Simulation summary

| crystal | symmetry | case | experiment | theory | volume [Å³ per atom] |
|---|---|---|---|---|---|
| monoclinic TaIBr4 | C2/m, #12 | - | - | r2SCAN+D4 | 34 |
| tetragonal Lu4Ir9Ge4 | I4/mmm, #139 | - | - | PBE | 17 |
| LuTa2WB8 | P6/mmm | - | - | r²SCAN | 9 |
| orthorhombic RhZnPb | Pnma, #62 | - | - | r²SCAN | 18 |
| tetragonal LaRuSi | P4/nmm, #129 | - | volume = 20.92 Å³/atom (diffraction) | r²SCAN | 22 |
| L10 CrPt | P4/mmm, #123 | - | - | PBE | 14 |
| rhombohedral Tl2CaO2 | R-3m, #166 | - | - | r²SCAN | 20 |
| tetragonal K2Cu2ZnO4 | I4/mmm, #139 | - | - | r²SCAN | 17 |
| orthorhombic KNiCoF6 | Pmmm, #47 | - | - | r2SCAN+U | 13 |
| rhombohedral IrF3 (iridium trifluoride) | R-3c, #167 | non-spin-polarized | IrF3 (R-3c): volume = 12.13 Å³/atom (diffraction) | r²SCAN | 12 |
| trigonal Rb4Hf5O12 | P-3m1, #164 | - | - | HSEsol | 14 |
| orthorhombic NaCr2F6 | Cccm, #66 | - | - | r2SCAN+U | 14 |